Simulation summary

HSE06 hybrid DFT gives Mg4PtPdGe2 (space group #187) a V/N of 17.7 A^3/atom. EAM (force field) gives TaW5 (space group #65) (-3.6% [001] uniaxial strain, lateral dimensions fixed) a lowest optical phonon frequency at Γ (imaginary shown as negative) of 121.8 cm⁻¹. r2SCAN meta-GGA gives hexagonal perovskite barium nickel trioxide (-1.5% equibiaxial strain in (10-10)) (remark: without LO-TO splitting) an ω_max(Γ) of 666 cm⁻¹. r2SCAN meta-GGA predicts that GaAl2P3 (space group #156) (-1.2% equibiaxial strain in (0001)) has an E(ε) − E(0) of 3.969 meV/atom and a ⟨σ∥⟩ (tension positive) of -2.575 GPa. PET-OMAD-S (machine-learned potential) predicts that Au2CuAl (space group #123) has a Hill shear modulus of 27.68 GPa, a Young's modulus E in the Hill approximation of 77.94 GPa, a C11 of 197.4 GPa, a C12 of 91.49 GPa, a C13 of 136.0 GPa and a C33 of 148.2 GPa. r2SCAN meta-GGA gives Pb2SeTe (space group #166) (+3% equibiaxial strain in (0001)) a V/N of 33.0 A^3/atom. optB88-vdW predicts that MgTiRhGa (space group F-43m) has a V/N of 15.3 A^3/atom. GGA-PBEsol gives PbCd3Se4 (space group Cm) a lowest optical phonon frequency at Γ (imaginary shown as negative) of 27.46 cm⁻¹, an orientationally averaged electronic relative permittivity εr,∞ of 8.972 and a mean long-wavelength refractive index of 2.995. MACE-MPA-0 (machine-learned potential) predicts that CaSb2HfO6 (space group #146) (remark: without LO-TO splitting) has an ω_max(Γ) of 665 cm⁻¹. GGA-PBEsol predicts that AgZnAlS3 (space group #8) has a lowest optical phonon frequency at Γ (imaginary shown as negative) of 48.87 cm⁻¹, an orientationally averaged electronic relative permittivity εr,∞ of 6.237 and a mean long-wavelength refractive index of 2.497. HSE06 hybrid DFT predicts that NiCoS2 (space group #115) (+1.5% [100] uniaxial strain, lateral dimensions fixed) (remark: doubtful: the cells may be in different spin or electronic states, so their differences needn't come from the stated change) has a calculated bandgap of 0.39 eV. rSCAN predicts that TiSn3C4 (space group #156) has a V/N of 15.4 A^3/atom. GGA-PBEsol gives Zn5S2Te3 (space group #119) a bulk modulus B of 59 GPa. r2SCAN meta-GGA predicts that LaIrAs (space group I41md) has a D(E) averaged from about 0.2 eV below to about 0.2 eV above EF of 0.534 states/eV per atom. r2SCAN meta-GGA gives BaCdOSe (space group P63mc) (remark: without LO-TO splitting) an ω_max(Γ) of 512 cm⁻¹. GGA-PBEsol predicts that Hf2C (space group R-3m) has a V/N of 15.9 A^3/atom. HSE06 hybrid DFT predicts that mercuric molybdate (space group #15) (-1.2% equibiaxial strain in (100)) has a calculated bandgap of 3.51 eV. PET-MAD-S 1.6 (machine-learned potential) predicts that In4Sn2TeS (space group #82) has a bulk modulus B of 40 GPa. r2SCAN meta-GGA gives K2PCl5 (space group #107) a lowest optical phonon frequency at Γ (imaginary shown as negative) of 45.79 cm⁻¹, an orientationally averaged electronic relative permittivity εr,∞ of 2.944, a mean long-wavelength refractive index of 1.716 and a birefringence Δn (ne − no) of -0.193. r2SCAN meta-GGA gives SrB2S4 (space group #66) a lattice parameter along the a axis of 5.201 Å, a b of 10.26 Å, a lattice parameter c of 10.29 Å, a density of 2.872 g/cm3 and an average nearest-neighbor distance of 2.095 Å. PET-OMat-S (machine-learned potential) gives CoAuSn4 (space group #123) a V/N of 22.9 A^3/atom. Experimentally, CdSiP2 (I-42d) has a thermal conductivity of 13.6 W/(m K) (295 K). r2SCAN meta-GGA predicts that chalcopyrite cadmium silicon diphosphide has a lowest optical phonon frequency at Γ (imaginary shown as negative) of 69.38 cm⁻¹, an average lattice thermal conductivity at 300 K of 13.30 W/(m·K), an in-plane (⊥ c) lattice thermal conductivity at 300 K of 13.44 W/(m·K) and a lattice thermal conductivity (κxx + κyy + κzz)/3 at 300 K with one isotope per element of 13.72 W/(m·K). DFT-LDA predicts that Na2CrSnI6 (space group #146) has a V/N of 33.7 A^3/atom. PET-OMat-S (machine-learned potential) gives VMn3Sn2C2 (space group P3m1) a C44 of 49.89 GPa, a ν_VRH of 0.288, a polycrystalline longitudinal elastic wave velocity vl of 5.128 km s⁻¹, a transverse wave speed cT in a polycrystalline solid of 2.796 km s⁻¹ and a Debye temperature (elastic) of 395.7 K.